Computed values

Task: estimate the r2SCAN+rVV10 result for GdBi17Sb6Se36 (Pm) (remark: the magnetic order is undecided).
Answer: largest atomic moment 7.00 μB, magnetisation 0.05 T and lead of parallel spins over the best other order 0.0 meV per magnetic atom

Q: What does r²SCAN give for Ag4Ru4O13 (F-43m)?
A: The largest atomic moment is 1.27 μB, the magnetisation is 0.18 T, the size of the spin polarisation at Fermi level is 81 % and the lead of parallel spins over the best other order is -39 meV per magnetic atom.

Task: estimate the r²SCAN result for NaSr6O6(O2) (P21/m).
Answer: largest atomic moment 0.33 μB, magnetisation 0.00 T and lead of parallel spins over the best other order -13 meV per magnetic atom

Q: What does r²SCAN give for barium nickel tungstate (Ba2NiWO6) (Fm-3m)?
A: The largest atomic moment is 1.68 μB, the magnetisation is 0.00 T and the lead of parallel spins over the best other order is -21.3 meV per magnetic atom.
In experiments on Ba2NiWO6 (Fm-3m), the ordered moment is 2.3 μB (perovskite, for Ni, neutron diffraction).

Task: estimate the r²SCAN result for LuY4Co4Al3 (Pmc21).
Answer: largest atomic moment 1.43 μB and lead of parallel spins over the best other order -57.9 meV per magnetic atom

Q: What does HSE give for Ca2CrO4 (Pbam) (remark: the magnetic order is undecided)?
A: The largest atomic moment is 1.69 μB, the magnetisation is 0.28 T and the lead of parallel spins over the best other order is 0.0 meV per magnetic atom.

Task: estimate the r²SCAN result for Na4LiCu5O6F2 (P21/m) (remark: the magnetic order is undecided).
Answer: largest atomic moment 0.60 μB, magnetisation 0.11 T, size of the spin polarisation at Fermi level 82 % and lead of parallel spins over the best other order 0.0 meV per magnetic atom

Q: What does r2SCAN+U give for Y2Mn2O7 (Fd-3m)?
A: The largest atomic moment is 2.71 μB, the magnetisation is 0.57 T and the lead of parallel spins over the best other order is 5 meV per magnetic atom.
Measurements on it find a saturation moment per atom of 0.4818 μB (powder, 5 K, magnetization versus field).